Simulation summary

LAK predicts that trigonal Ta₂WMoSe₈ in P3m1, trigonal has a density of states within about 0.4 eV of the Fermi energy of 0.320 states/eV per atom.
PW91 gives tetragonal Ba₃ZrNb₂O₉ in P4/mmm, tetragonal a density of states within about 0.4 eV of the Fermi energy of 0.185 states/eV per atom.
r2SCAN gives rhombohedral Ti in R-3m, rhombohedral a density of states within about 0.4 eV of the Fermi energy of 1.164 states/eV per atom.
LDA predicts that trigonal Ag₅Cu₂Al₅ in P3m1, trigonal has a density of states within about 0.4 eV of the Fermi energy of 0.318 states/eV per atom.
PBE predicts that monoclinic HfTi₂VS₈ in P2, monoclinic has a density of states within about 0.4 eV of the Fermi energy of 0.332 states/eV per atom, a degree of spin polarisation around EF of 70.67 % and a largest on-site spin moment of 0.959 μ_B.
PBEsol gives tetragonal HfMo₂VO₈ in P-4m2, tetragonal a density of states within about 0.4 eV of the Fermi energy of 0.474 states/eV per atom, a degree of spin polarisation around EF of 18.37 % and a largest on-site spin moment of 0.419 μ_B.
MS2 predicts that Sn in Pm-3m (at 0.5 GPa) has a density of states within about 0.4 eV of the Fermi energy of 0.547 states/eV per atom.
PBE predicts that trigonal W₃Mo₅N₈ in P-3m1, trigonal (remark: doubtful: the cells may differ in a second way, such as a distortion that only some of them made, so their differences needn't come from the stated change) has a density of states within about 0.4 eV of the Fermi energy of 0.452 states/eV per atom and an energy relative to the Cm ordering of 12.21 meV per atom.
PBE gives orthorhombic TiSiTaC₃ in C222, orthorhombic (remark: doubtful) a density of states within about 0.4 eV of the Fermi energy of 0.463 states/eV per atom.
rVV10 gives trigonal SnMoS₂Se₂ in P3m1, trigonal (biaxial ε∥ = +0.75%, (0001) plane) a density of states within about 0.4 eV of the Fermi energy of 0.285 states/eV per atom, an E_strained − E_unstrained of 1.177 meV per atom and a mean in-plane stress σ∥ (positive = tensile) of 1.074 GPa.
vdW-DF-cx gives trigonal WReS₄ in P-3m1, trigonal (remark: doubtful) a density of states within about 0.4 eV of the Fermi energy of 0.446 states/eV per atom.
PBE gives HfZr3Si8 in C222 (on the lattice of HfTi3Si8) a density of states within about 0.4 eV of the Fermi energy of 0.313 states/eV per atom.
PBE gives Ba2MnHgS4 in P4/mmm (spins ferromagnetic) a density of states within about 0.4 eV of the Fermi energy of 0.211 states/eV per atom, a degree of spin polarisation around EF of -60.55 % and a largest on-site spin moment of 3.656 μ_B.
LDA predicts that hexagonal TaNb₅P₆ in P-6, hexagonal (remark: doubtful) has a density of states within about 0.4 eV of the Fermi energy of 0.427 states/eV per atom.
r2SCAN gives trigonal NbWSSe₃ in P3m1, trigonal a density of states within about 0.4 eV of the Fermi energy of 0.396 states/eV per atom.
PBEsol predicts that tetragonal ZrTaCu₂ in P4mm, tetragonal has a density of states within about 0.4 eV of the Fermi energy of 0.884 states/eV per atom.
r2SCAN predicts that rhombohedral YFe₃ in R-3m, rhombohedral (+0.75% uniaxial strain parallel to [0001]) has a density of states within about 0.4 eV of the Fermi energy of 0.881 states/eV per atom, a degree of spin polarisation around EF of -65.22 %, a largest on-site spin moment of 2.713 μ_B, an E_strained − E_unstrained of 0.492 meV per atom and a longitudinal stress in uniaxial tension (+) or compression (−) of 1.331 GPa. When unstrained YFe3 (R-3m) is measured, the ordered moment is 1.77 μB (polycrystal, for Fe, 2 K, mean over Fe sites).
SCAN predicts that hexagonal WN in P6₃mc, hexagonal has a density of states within about 0.4 eV of the Fermi energy of 0.362 states/eV per atom.
PBE predicts that orthorhombic Hf₂ZrNbO₈ in Pmm2, orthorhombic (remark: doubtful) has a density of states within about 0.4 eV of the Fermi energy of 0.256 states/eV per atom.
PBE gives hexagonal Ru₆MoSi₆ in P6/mmm, hexagonal (cell parameters taken from Ni₆MoSi₆) a density of states within about 0.4 eV of the Fermi energy of 0.673 states/eV per atom.
PBEsol gives monoclinic HfTi₃Ge₂Si₆ in P2, monoclinic a density of states within about 0.4 eV of the Fermi energy of 0.364 states/eV per atom.
revTPSS predicts that trigonal Ga₂PCl in P3m1, trigonal has a density of states within about 0.4 eV of the Fermi energy of 0.151 states/eV per atom.
PBE gives hexagonal HfNi₆Ge₃Si₃ in P-6m2, hexagonal a density of states within about 0.4 eV of the Fermi energy of 0.554 states/eV per atom.
PBEsol predicts that TaCrAl10 in P312 (remark: doubtful) has a density of states within about 0.4 eV of the Fermi energy of 0.358 states/eV per atom.